Computed values

Formula, Symmetry, Case, measured, Theory, Remark, Computed minimum vertical band gap [eV]
Mo1 S2 Se2 W1, "P3m1, #156", -, "Mo1 S2 Se2 W1 (alloy, P63/mmc): optical gap 1.74 eV (nanostructure, UV-Vis absorbance)", HSE06@PBE, -, 2.117
BN, -, sheet, -, PBEsol, -, 4.616
Ca1 O24 Sr7 Ti8, "Pm-3m, #221", "biaxial ε_∥ = +1%, (111) plane", -, PBE, -, 1.736
cubic ZnSe, -, "biaxial ε_∥ = +1%, (111) plane", unstrained ZnSe (F-43m): band gap 2.7 eV (bulk), PBE0, -, 2.547
Sn3Se5S, -, "sheet, +2% biaxial strain in its plane", -, HSE06, "doubtful: the step to a band edge, which was taken from another method's bands, may not hold here", 1.935
CdCuF3, P2/m, -, -, HSE06+D3(BJ), -, 3.086
S3 Se1 Sn1 Ti1, "P3m1, #156", -, -, PBE, doubtful: the gap is so narrow that the bands may be crossed or inverted, 0.231
Ga2 S2 Te1, "I4_1md, #109", -, -, HSE06@PBE, -, 2.916
vacancy-ordered double perovskite Cs2SnBr6, Fm-3m, -, -, HSEsol, -, 2.327
Al2 Ga3 In1 P6, "P-4m2, #115", "biaxial ε_∥ = -2%, (110) plane", -, PBE0@PBE, -, 2.585
Hf1 O3 Te1 Zr1, -, "2D sheet, +2% uniaxial strain along the shortest lattice vector, other dimensions fixed", -, HSE06@PBE, -, 1.556
Bi2 Mg1 O6 Sn1, "Cm, #8", -, -, BLYP, -, 3.134
Ge2 Si1, "P-3m1, #164", -, -, HSE06, -, 0.926
Ge2 N2 O1, "Cmc2_1, #36", "ε_biax = +3% in the (001) plane, all other strains zero", -, mBJ, -, 3.492
Hg1 N2 Si1, "I-42d, #122", external pressure of 2.5 GPa, -, RPBE, -, 1.278
Al1 Ba1 F2 Ga1 O3, "P-62c, #190", -, -, PBE0@PBE, -, 6.829
Cd1 Hg1 Mg2 Te4, "Cm, #8", -, -, LDA, -, 0.700
Au6 Cs4 S5, "P31m, #157", -, -, TPSS, -, 2.466
F4 Ga1 Rb1, "I-4m2, #119", at the lattice parameters of CsGaF4, -, HSE06@PBE, -, 7.862
W4S7Se, Pm, "+1% uniaxial strain along [010], other dimensions held", -, GFN1-xTB (tight binding), -, 1.823
β-MoSi2, -, +2.4% uniaxial deformation along [1-100], -, HSEsol, -, 0.957
Cu2ZnSnS4, I-4, +3% biaxial strain in the (001) plane, -, B3LYP, -, 1.376
Ga2 In1 P3, "Cm, #8", "[100] axis strained by +2.25%, remaining dimensions unchanged", -, HSE06@PBE, -, 1.799
Al2 Ga1 In1 O1 S5, "P1, #1", "biaxial ε_∥ = +1.5%, (001) plane", -, HSE06, -, 2.446